Computed values

Formula & Symmetry & System & Method & Remark & Result & lab value \\
\hline
MoP2 & Cmc21 & at 9 GPa & HSE06 & - & cell volume per atom 14 A^3/atom & - \\
Sr2GaP2O8F2 & P21/c & +1.5% biaxial strain in the (001) plane, other dimensions held & PET-OMAD-S+D3(BJ) (machine-learned potential) & without LO-TO splitting & highest-frequency Γ mode without LO–TO splitting 1030 cm⁻¹ & - \\
C15 ScNi$_2$ & - & - & r2SCAN & - & ν$_H$ 0.310; polycrystalline longitudinal sound velocity 6.058 km/s; transverse acoustic velocity v$_T$ in polycrystalline form 3.179 km/s; Debye temperature Θ$_D$ from the average sound velocity 445.9 K & - \\
Fe$_2$CoMn$_3$ & P2/m & at 8 GPa & MEAM (force field) & - & cell volume per atom 11 A^3/atom & - \\
CaPd$_6$Bi & Amm2 & - & PBEsol & - & formation energy -0.4 eV atom⁻¹ & - \\
Zr4S2Se5Te & P3m1 & - & r²SCAN+D3(BJ) & - & power reflection coefficient at 589 nm 38.55 %; n at 589 nm 3.656; imaginary part of the refractive index at 589 nm 1.456; n at 193 nm 1.714; imaginary part of the refractive index at 193 nm 1.950 & - \\
AgC2N3 & Pnma & - & PBEsol & - & cell volume per atom 15 A^3/atom & volume = 14.53 Å³/atom (diffraction) \\
Fr4Mg2Se3O & Cm & - & MS2 & - & hole conductivity effective mass (directional harmonic mean) 2.903 m0 & - \\
HfVPtS$_6$ & Cm & - & LDA & doubtful: it includes the strain energy of another functional's geometry & formation energy -1.0 eV atom⁻¹ & - \\
IAtCl2 & P-1 & at 1 GPa & PET-MAD-S 1.6+D3(BJ) (machine-learned potential) & - & cell volume per atom 32 A^3/atom & - \\
Fe2NNiPt & P4/mmm, #123 & at 15 GPa & PBEsol & - & relative volume change -5.250 % & - \\
CuAuLi$_8$ & I4$_1$/a & (001) plane strained biaxially by +1% & r²SCAN+SOC & - & cell volume per atom 16 A^3/atom & - \\